Calculated properties

LiBaP (P63/mmc); HSE06; theoretical minimum direct energy gap: 1.715 eV
Y2PdRh (P4/mmm); PBEsol; electron-phonon resistivity at 300 K: 11.0 μΩ·cm
ZnVAlO4 (Imma); PBEsol; magnetic moment per atom: 0.29 μB/atom
IrRh4Al5 (P4/m); PBEsol (remark: without LO-TO splitting); ω_max(Γ): 388 cm^-1
A15 V3Au, under biaxial strain of -0.8% in the (110) plane; HSE06; volume: 13.9 Å³/atom [observed: unstrained V3Au (Pm-3m): volume = 15.57 Å³/atom (diffraction)]
In2GaAlSb3As (P1), under biaxial strain of -1% in the (001) plane; PBEsol; volume: 29.6 Å³/atom
Bi2Ga2AlSb5 (R3m); PBEsol; heat of formation: 0.09 eV/atom
Fe5Ir (C2/m); PBEsol; volume: 11.7 Å³/atom
PtAu3 (C2/m); HISS+SOC; theoretical band gap: 0.00 eV
In4NAs3 (Pmm2); r2SCAN+D3(BJ)-ATM; volume: 24.4 Å³/atom
Ni3Sn (I4/mmm), under biaxial strain of -3% in the (110) plane; r2SCAN (remark: without LO-TO splitting); ω_max(Γ): 271 cm^-1
Sr5LaMg2Ag4 (I4/mmm); PBEsol; heat of formation: -0.16 eV/atom
MgScGaS4 (Imma); PET-OMAD-S (machine-learned potential); volume: 19.8 Å³/atom
CsIrS2 (R-3m); r2SCAN; heat of formation: -0.48 eV/atom
RbBa2TaO5 (Immm); TASK (remark: doubtful); average electron effective mass: 1.78 m_e
Cs2ZnH4 (I4/mmm); DSH; theoretical band gap: 3.51 eV
WAl2Cu (P4/mmm); mBEEF; electronic DOS in a window of about ±0.2 eV centered on the Fermi energy: 0.463 states/eV per atom; Fermi-surface average of v_F: 6.094 10⁵ m/s
Mg3Pd2Ag3 (P-62m); r2SCAN; electron-phonon resistivity at 300 K: 5.9 μΩ·cm
NaAg2ScCl6 (R-3), -1% uniaxial deformation along [1-100]; r2SCAN+D3(BJ); theoretical minimum direct energy gap: 3.406 eV
NaNO3 (R32); HSE06; theoretical band gap: 4.98 eV
YPt5As (P4/mmm); MACE-MPA-0 (machine-learned potential); C44: 51.37 GPa; ν_VRH: 0.366; polycrystalline longitudinal elastic wave velocity v_l: 4.033 km/s; polycrystalline transverse sound velocity: 1.853 km/s; Debye temperature derived from elastic moduli: 240.0 K
Nb3SeTe8 (C2/m), +1.12% [100]/[010] shear strain; r2SCAN+D3(BJ) (remark: without LO-TO splitting); ω_max(Γ): 241 cm^-1
In3Ga2As4Bi (R3m); r2SCAN; frequency of the lowest Γ-point optical mode (negative values denote imaginary frequencies): 21.73 cm^-1
Sr3SiO5 (tristrontium silicate) (I4/mcm); HSE06; theoretical band gap: 5.56 eV